Simulation summary

HSE06@PBE predicts that rhombohedral Cd$_5$ZnS$_6$ (R3) (using the Cd$_5$ZnSe$_6$ cell parameters) has a calculated lowest direct bandgap of 1.852 eV. PBE+D3 predicts that monoclinic Li$_2$AgAl$_3$O$_6$ (C2/m) (-2.4% equibiaxial strain in (001)) has a calculated lowest direct bandgap of 3.047 eV. r2SCAN meta-GGA predicts that monoclinic zirconium dioxide (under uniaxial strain of +2% in the [010] direction, other dimensions fixed) has a calculated lowest direct bandgap of 4.166 eV. Experimentally, unstrained ZrO2 (monoclinic, P21/c) has a smallest direct gap of 5.3 eV (electron energy loss spectroscopy). B3LYP gives In3GaTe2Se2 (P3m1) (remark: doubtful: the step to a band edge, which was taken from another method's bands, may not hold here) a calculated lowest direct bandgap of 0.954 eV. rSCAN gives zinc selenide (ZnSe) a calculated lowest direct bandgap of 1.842 eV. Measurements on it find a band gap of 2.7 eV (zincblende, 298 K). HSE06@PBE gives trigonal ordered Sn$_{0.5}$Si$_{0.5}$C (P3m1) (+3% strain applied along the [1-100] axis) a calculated lowest direct bandgap of 2.825 eV. GGA-PBEsol predicts that monoclinic Hf$_3$Si$_3$N$_8$ (Pm) has a calculated lowest direct bandgap of 2.107 eV. HSE06 hybrid DFT gives antifluorite Mg2Ge (Fm-3m) a calculated lowest direct bandgap of 1.771 eV. When it is measured, the smallest direct gap is 1.64 eV.